Computed values

KCmSiS4 (P21, no. 4) by r2SCAN+rVV10 -> me* (DOS) 11 mₑ, effective density of states at the conduction band edge at 300 K 9.1e+20 cm⁻³, energy distance to the next-lowest conduction band with the same spin orientation 0.01 eV, hole effective mass mh* 1.8 mₑ, density of states effective mass of holes 3.6 mₑ, NV (300 K) 1.7e+20 cm⁻³
RuLiKBr6 (P312, no. 149) by r2SCAN+rVV10 -> volume per atom 30 Å³/atom
RhYSi2 (Cmcm, no. 63) by r2SCAN -> electric field gradient (EFG) Vzz at yttrium nuclei 3.40 ×10²¹ V/m², electric field gradient asymmetry η at the yttrium nucleus 0.17, electric field gradient (EFG) Vzz at rhodium nuclei 1.11 ×10²¹ V/m², electric field gradient asymmetry η at the rhodium nucleus 0.07
Ti2Pd2Pt5 (C2/m) by r2SCAN -> electric field gradient (EFG) Vzz at titanium nuclei 1.69 ×10²¹ V/m², electric field gradient asymmetry η at the titanium nucleus 0.43, Ti NQCC (absolute value) 10.1 MHz, highest zero-field quadrupole resonance frequency of the Ti nuclei 2.12 MHz, electric field gradient (EFG) Vzz at palladium nuclei -3.63 ×10²¹ V/m², electric field gradient asymmetry η at the palladium nucleus 0.73
Ga4Zn3PdCa2 (P-4m2, no. 115) by r2SCAN -> resistivity × MFP, worst axis 18.6 ×10⁻¹⁶ Ω m²
Ti2Ru3Ga (P-3m1) by r2SCAN -> electric field gradient (EFG) Vzz at gallium nuclei -0.19 ×10²¹ V/m², electric field gradient asymmetry η at the gallium nucleus 0.00, Ga NQCC (absolute value) 0.778 MHz, highest zero-field quadrupole resonance frequency of the Ga nuclei 0.389 MHz
Ga3AgSc6 (P21/m, no. 11) by r2SCAN -> resistivity × MFP, worst axis 42.0 ×10⁻¹⁶ Ω m², spin polarisation of the current -8 %
Ce3LaRb4S8 (R-3m, no. 166) by r2SCAN+rVV10 shifted to the HSE06 gap -> photon energy hν at the 1 per micron onset of direct absorption 3.04 eV, calculated absorption onset relative to the band gap 0.04 eV, photon energy hν at the 10 per micron onset of direct absorption 5.39 eV, direct absorption coefficient at 589 nm 0.00 per μm, ideal solar cell efficiency η (thickness L = 0.5 μm, direct absorption) 3.5 %
Ga4LaCa2 (Immm, no. 71) by r2SCAN -> average interband ε₂ between 800 and 2500 nm 21
AlMg11Sr (C2/m, no. 12) by r2SCAN -> electric field gradient (EFG) Vzz at strontium nuclei 1.48 ×10²¹ V/m², electric field gradient asymmetry η at the strontium nucleus 0.25, Sr NQCC (absolute value) 10.9 MHz, highest zero-field quadrupole resonance frequency of the Sr nuclei 1.80 MHz, electric field gradient (EFG) Vzz at aluminum nuclei -0.78 ×10²¹ V/m², electric field gradient asymmetry η at the aluminum nucleus 0.23
PbLi2O2 (P-1, no. 2) by r2SCAN -> E above hull 46 meV atom⁻¹, cohesive energy (E_coh) 3.97 eV/atom, density 6.19 g cm⁻³, formation energy per atom including spin-orbit coupling -1.603 eV/atom
TlBr2 (Pnna, no. 52) by HSE06 -> calculated lowest direct bandgap 2.32 eV, calculated E_gap with SO coupling 2.30 eV, calculated lowest direct energy gap with spin–orbit effects 2.30 eV
AgFrGeO3 (C2/m, no. 12) by r2SCAN -> Ag 4d orbital occupancy per atom 9.7, DOS-weighted average of E − E_VBM over occupied Ag 4d states -2.76 eV, Ge 4s orbital occupancy per atom 0.6, DOS-weighted average of E − E_VBM over occupied Ge 4s states -7.41 eV, Ge 4p orbital occupancy per atom 1.0, DOS-weighted average of E − E_VBM over occupied Ge 4p states -4.49 eV
PtPd4Ca5 (P4/mmm, no. 123) by r2SCAN -> ε2 at 0.5 eV excluding the intraband (Drude) term 37, ε2 at 0.75 eV excluding the intraband (Drude) term 41, ε2 at 1 eV excluding the intraband (Drude) term 62, ε2 at 1.25 eV excluding the intraband (Drude) term 36, ε2 at 1.5 eV excluding the intraband (Drude) term 19, ε2 at 2 eV excluding the intraband (Drude) term 8.0
ScNi2BiO6 (R3, no. 146) by r2SCAN+U -> E above hull 7 meV atom⁻¹, density 6.83 g cm⁻³, formation energy per atom including spin-orbit coupling -1.792 eV/atom
GeSe (Pmmn) by r2SCAN -> calculated band gap 0.2 eV; vs expt.: GeSe (Pnma): band gap 1.13 eV (single crystal, room-temperature absorption)
V2GdO4 (C2, no. 5) by r2SCAN+U -> modulus of elasticity in shear 71.3 GPa, modulus of elasticity 188 GPa, Poisson's ratio 0.32, density 6.66 g cm⁻³, K 169 GPa, A^U 0.24
Ga3Ni4La2 (Cmce, no. 64) by r2SCAN -> ε2 at 3 eV excluding the intraband (Drude) term 14, ε2 at 5 eV excluding the intraband (Drude) term 8.7
Sr6Al2Bi (Immm) by r2SCAN -> volume per atom 40 Å³/atom
AuY2As (Cmcm, no. 63) by r2SCAN -> modulus of elasticity in shear 29.9 GPa, modulus of elasticity 80.2 GPa, Poisson's ratio 0.34, density 7.60 g cm⁻³, K 82.8 GPa, A^U 4.0
D022-scandium trialuminide by r2SCAN -> ΔEf -0.4 eV/atom; vs expt.: ScAl3 (L12 ordered cubic, Pm-3m): formation enthalpy -174 kJ/mol, or -0.451 eV/atom (300 K)
MnMg2LaN4 (Pmn21, no. 31) by r2SCAN -> minimum manganese–nitrogen bond distance d_min 1.77 Å, minimum magnesium–nitrogen bond distance d_min 2.07 Å, minimum lanthanum–nitrogen bond distance d_min 2.38 Å
InIr2Mg2 (Immm, no. 71) by r2SCAN -> ε2 at 0.5 eV excluding the intraband (Drude) term 24, ε2 at 0.75 eV excluding the intraband (Drude) term 18, ε2 at 1 eV excluding the intraband (Drude) term 19, ε2 at 1.25 eV excluding the intraband (Drude) term 25, ε2 at 1.5 eV excluding the intraband (Drude) term 27, ε2 at 2 eV excluding the intraband (Drude) term 20
Ga2CrNb3C2 (P3m1, no. 156) by r2SCAN -> resistivity × MFP, worst axis 64.4 ×10⁻¹⁶ Ω m², spin polarisation of the current 3 %
CuPd4Sb (Cmmm, no. 65) by r2SCAN -> bulk modulus K 159 GPa
AlCoY (Pnma, no. 62) by r2SCAN -> N(EF) 0.69 per eV per atom
Zr4HfMg2 (Cmmm, no. 65) by r2SCAN -> average QTAIM atomic volume of Mg 19.2 Å3, average QTAIM atomic volume of Hf 24.3 Å3, average QTAIM atomic volume of Zr 25.5 Å3
CdSn2F6·6H2O (P-1, no. 2), 119Sn Mössbauer spectrum by r2SCAN+rVV10 -> Sn Mössbauer shift δ (w.r.t. CaSnO3 or SnO2) 3.33 mm/s, electric quadrupole splitting at the tin nucleus 2.14 mm/s, electric field gradient (EFG) Vzz at tin nuclei -25.8 ×10²¹ V/m², electric field gradient asymmetry η at the tin nucleus 0.10
VLiK2F6 (Fm-3m, no. 225) by r2SCAN+U -> ΔEf -3.2 eV/atom
AgCs3F6 (I4/mmm, no. 139) by r2SCAN with spin–orbit coupling -> spin splitting of the valence band 0.00 meV, valence-band linear Rashba/Dresselhaus spin-splitting coefficient 0.00 eV Å, energy separation of the spin-split conduction bands 0.00 meV, spin-splitting coefficient α for conduction electrons 0.00 eV Å
Rh2CrMg (Fm-3m, no. 225) by r2SCAN -> minimum chromium–rhodium bond distance d_min 2.63 Å, minimum magnesium–rhodium bond distance d_min 2.63 Å
alpha-NaTiO5P by r2SCAN -> C11 132 GPa, C12 64.2 GPa, C13 52.0 GPa, C22 257 GPa, C23 67.5 GPa, C33 173 GPa